Simulation summary

NaReN₂ [P6₃/mmc]; DFT (r2SCAN); net magnetic moment μ 0.00 Bohr magnetons per atom
chalcopyrite GaAlAs2 [I-42d], interstitial H; the study of a defect (r2SCAN, against HSE06's band edges); E_f(defect) at E_F = (E_V + E_C)/2 for the most favorable chemical potentials 1.88 eV
Cu₂₄Al₇Te [Pm3̄m]; DFT (r2SCAN); shear elastic modulus 52 GPa; elastic modulus (E) 138 GPa
ordered Mg₀.₈Cd₀.₂S [I4̄m2]; the study of doping limits (r2SCAN, against HSE06's band edges); E_CBM − E_pin for n-type doping -0.07 eV; p-type pinning energy relative to the VBM 0.39 eV
Cu₂PtSiSe₄ [I4̄2m]; hybrid DFT (HSE06); crystal density 6.51 g/cc; energy above the convex hull of competing phases 184 meV per atom
tetragonal strontium stannate; hybrid DFT (HSE06); calculated bandgap 3.48 eV [lab value: SrSnO3 (orthorhombic, Pnma): optical gap = 3.88 eV (powder, UV-Vis reflectance)]
Ba₁₂MoSn₄P₁₁ [P1]; r2SCANh; calculated minimum direct band gap 0.93 eV; crystal density 4.74 g/cc; energy above the convex hull of competing phases 152 meV per atom
Ta₂CTe₂ [P6₃mc]; rev-vdW-DF2; heat of formation -0.48 eV atom⁻¹
LiAlSiTe₄ [I4̄]; r2SCAN+rVV10; average volume per atom 31.4 Å3/atom
LaBi₂Cu₃O₃S₃ [Pmmn], (201) surface plane; DFT (r2SCAN); surface energy σ 0.61 J/m2
MgMo₉Zn₇Al₁₈Ge [P1], (100) surface plane; the study of adsorption in HSE06+D4 (starting from r2SCAN's structures) (remark: on one of two sides that nearly tie); HSE06+D4 adsorption energy of hydrogen -0.78 eV; ΔE_H* − ΔE_N* at the HSE06-D4 level 0.57 eV
HfTiC2 [P4/mmm]; DFT (r2SCAN); average volume per atom 11.4 Å3/atom
Ag2HgSnTe2Se2 [C2], (100) surface; r2SCAN+rVV10; surface energy σ 0.30 J/m2
Mo₂SiS₆ [Aem2], (010) surface plane; r2SCAN+rVV10; surface energy σ 0.10 J/m2
Co₅NiGeSi [P2₁/m], (001) surface plane, slab: large; DFT (r2SCAN); E_ad of O using r²SCAN 0.21 eV
Ag2Cd2P3S9 [C2]; r2SCAN+U, scaled to measurement; photoluminescence (PL) emission energy of divalent manganese from r2SCAN with a Hubbard U correction 1.63 eV
α-manganese(II) sulfate; r2SCAN+U; largest site-resolved magnetic moment 4.25 μ_B; μ_0M_s 0.00 T; energy by which FM order is favored over the best competing order -5 meV per magnetic atom [lab value: ordered moment = 4.8 μB (for Mn, 4.2 K, neutron powder diffraction)]
AcHf₂N₃ [P3̄m1], face: (0 1 2); DFT (r2SCAN); surface energy of the most stable (012) termination 1.20 J/m2; electron work function ϕ of the (012) facet in its energetically favoured termination 2.42 eV
Li6Ag3Ta15O44 [R-3]; DFT (r2SCAN); compression modulus 164 GPa
Sc₅Se₂S₆ [P4₃32]; r2SCAN+rVV10; shear elastic modulus 27 GPa; elastic modulus (E) 71 GPa
HfV₁₁O₁₈ [P1], (011̄) surface plane; DFT (r2SCAN); surface energy σ 1.57 J/m2
Sr₅Si₂IF [I4/mcm], face: (0 0 1); a learned potential, on slabs that it relaxed and DFT didn't; weighted surface energy ⟨γ⟩ from the Wulff construction (slabs optimised with an ML potential, not with DFT) 0.55 J/m2; relative area of the predominant {hkl} family on the equilibrium crystal shape (ECS), from MLIP-optimized slabs without DFT reoptimization 32 %; flatness of the Wulff polyhedron based on surface slabs relaxed only with a machine-learned force field 1.52; elongation of the Wulff construction from slabs optimized with a machine learning interatomic potential but not with DFT 1; sphericity of the equilibrium crystal shape from slabs relaxed with a machine-learning potential rather than DFT 0.92; Wulff area fraction of {001} from slabs relaxed with a machine-learned potential and not with DFT 31 %
KLaTe₂ [R3̄m]; DFT (r2SCAN); calculated bandgap 2.00 eV
hydrogen silsesquioxane [R3̄]; r2SCAN+D4; average volume per atom 12.2 Å3/atom [lab value: volume = 12.80 Å³/atom (29 K, diffraction)]
Nb₃Te₂Br₄ [P1̄], (001) surface plane; r2SCAN+D4; ionization potential (IP) 5.16 eV
PbHf₁₅O₃₂ [P1], (13̄1) surface plane; DFT (r2SCAN); surface energy σ 1.45 J/m2
NiTi₈O₁₈ [C2/m]; DFT (r2SCAN); shear elastic modulus 67 GPa; elastic modulus (E) 179 GPa
LiZrTiTaC₂S₂ [R3̄m], (0001) surface plane; the study of adsorption in HSE06+D4 (starting from r2SCAN's structures); HSE06+D4 adsorption energy of hydrogen 0.76 eV
tungsten mononitride [P6₃mc], (202̄1) surface plane; DFT (r2SCAN); surface energy σ 1.99 J/m2
Zr2VMnGe2 [P-4m2]; DFT (r2SCAN); shear elastic modulus 74 GPa; elastic modulus (E) 186 GPa
Ca₂Ti₃Ge₄ [P2₁/c]; DFT-PBEsol; compression modulus 93 GPa
ZnAl₂SiN₄ [Cm]; hybrid DFT (HSE06); calculated bandgap 5.09 eV